According to GGA-PBEsol, alpha-SnS (space group Pnma) (at 1 GPa) has a calculated minimum direct energy gap of 0.561 eV. Measurements on SnS (orthorhombic, Pnma) at ambient pressure find a smallest direct gap of 1.3 eV (bulk).

At the HSE03+SOC level, CdCu2GeSeTe3 (space group Cm, monoclinic) ((001) in-plane biaxial strain of +0.75%) shows a calculated minimum direct energy gap of 0.355 eV.

At the HSE level, Sr2SnBi2 intermetallic (space group Cmc2_1, orthorhombic) shows a calculated minimum direct energy gap of 0.515 eV.

According to HSE, BiIn2O6Sb (space group Pmn2_1, orthorhombic) (uniaxial strain ε = +1% along [001]) has a calculated minimum direct energy gap of 3.169 eV.

According to HSE, the strontium zirconium titanium oxide Sr2ZrTiO6 (space group C2/m, monoclinic) has a calculated minimum direct energy gap of 4.200 eV.

According to HSE, the sodium lithium tin fluoride NaLiSn2F6 (space group R3, rhombohedral) has a calculated minimum direct energy gap of 5.128 eV, a harmonic average of the effective mass of holes over crystal directions of 2.629 m0, a second-order elastic constant C11 of 37.49 GPa, a second-order elastic constant C12 of 23.43 GPa, a second-order elastic constant C13 of 7.22 GPa and a second-order elastic constant C33 of 23.19 GPa.

At the r2SCAN0 level, ordered Mg0.25Zn0.75O (space group P-4m2, tetragonal) shows a calculated minimum direct energy gap of 3.967 eV. Experimentally, Mg0.25Zn0.75O (alloy, wurtzite, P63mc) has a band gap of 3.8 eV (film, 300 K, optical absorption).

According to GGA-PBEsol, wolframite-type indium tantalate (uniaxial strain ε = +1% along [010]) has a calculated minimum direct energy gap of 3.835 eV.